crystal	space group	system	method	computed energy band gap [eV]	measured
Na2ThAu2Se4	C2/m	-	HSE	0.7	-
SnMgCuAgTe₄	I-4	uniaxial strain ε = +2% along [001]	AK13	0.6	-
MgGeN2	P3m1	-3% uniaxial strain along [0001]	PBE0	2.2	MgGeN2 (Pna21): band gap 4.28 eV (film, optical transmittance)
ZnCd₂CaSe₄	R3m	at 4 GPa	evGW0@PBEsol	1.9	-
Cd₄MgTe₅	I-4m2	-	sX-LDA	1.4	-
CdSn₃SSe₃	R3m	-	HSE	0.4	-
CdGe₂ZnO₄	Pm	-	r²SCAN	1.8	-
Ga₂Au₂Ba	I4/mmm	uniaxial strain ε = +1.5% along [001]	GGA-PBEsol	0.0	-